With r²SCAN with the coupling to phonons, we obtain for Ti2V3C4 (C2/m) a γ (r2SCAN) of 11.70 mJ/(mol K²).
With RPBE, we obtain for Y4Ga2O9 (yttrium gallium oxide) (No. 14) (compare: mixture) a GGA-RPBE atomic volume of 14.72 Å³/atom and an E_form (GGA-RPBE) of -2.844 eV per atom.
Calculations on RbSc(SeO3)2 (No. 186) with r²SCAN, harmonic yield a lowest Γ-point optical phonon frequency (r2SCAN, negative if imaginary) of 40 cm⁻¹, a largest vibrational wavenumber at the Brillouin-zone centre (r2SCAN, LO shift omitted) of 920 cm⁻¹, an ω_min at cell-doubling q-points (r2SCAN, negative if imaginary) of 25 cm⁻¹, a most negative vibrational frequency with the r2SCAN meta-GGA (0 if all frequencies are real) of 0 cm⁻¹, a max. phonon freq. (r2SCAN) of 920 cm⁻¹ and an average phonon frequency ⟨ω⟩ calculated with r2SCAN of 332 cm⁻¹.
Calculations on the (213) surface of ZnSiBi2 (I-42d) with r²SCAN+rVV10 yield a surface energy per unit area of 0.65 J/m^2.
With r²SCAN+U, we obtain for YCr2SbO8 (No. 4) a formation enthalpy of -2.17 eV per atom.
With r²SCAN, with independent particles, we obtain for the Ca-Au compound Ca4Au (No. 12) a film extinction coefficient at 193 nm of 1.41, a Re(ñ) of the film at 193 nm of 0.96 and a film thickness required to reach an optical density of 3 at 193 nm of 80 nm.
With DFT (r2SCAN), we obtain for SrTa4O11 (strontium tantalum oxide) (No. 182) a LTC in the direction of easiest heat flow at 300 K from the phonon Boltzmann equation at the r2SCAN level of 3.43 W/mK.
With r²SCAN+D4, we obtain for Li2V4O11 (lithium vanadium oxide) (No. 12) a formation enthalpy of -2.51 eV per atom.
With r²SCAN+rVV10, we obtain for Sc2Te (scandium telluride) (No. 62) a compression modulus of 75 GPa.
With DFT (r2SCAN), we obtain for NaCaYMoO6 (No. 4) a total magnetic moment per atom of 0.00 μB/atom.
Calculations on Cu2HgSiS4 (No. 121) with r²SCAN+rVV10 with independent particles and HSE06's gap yield a polarization anisotropy of the absorption onset of 0.01 eV, an IPA optical dielectric constant of 7.36, a photovoltaic efficiency limit for an absorber thickness of 500 nm of 29.1 % and an optical absorption coefficient α at 589 nm of 4.50 per μm.
Calculations on the Rb-Ga compound RbGa7 (No. 166) with DFT (r2SCAN) yield a cell volume per atom of 22.5 Å³/atom. When it is measured, the volume is 22.46 Å³/atom (diffraction).
With hybrid DFT (HSE06), we obtain for MgGa2GeN4 (I-42m) a smallest vertical energy difference, up to 5 eV, between the electron band and the next band near the conduction band edge in HSE06 of 0.96 eV.
With DFT (r2SCAN), we obtain for the La-Pd compound LaPd5 (No. 65) a cell volume per atom of 17.4 Å³/atom. In experiments on LaPd5 (P6/mmm), the volume is 17.97 Å³/atom (diffraction).
Calculations on V-phase Ti4Ni4Si7 with DFT (r2SCAN) yield a formation enthalpy of -0.72 eV per atom.
With DFT (r2SCAN), we obtain for LiEr6S8 (lithium erbium sulfide) (No. 225) a ρ(300 K) of 21.9 micro-ohm cm.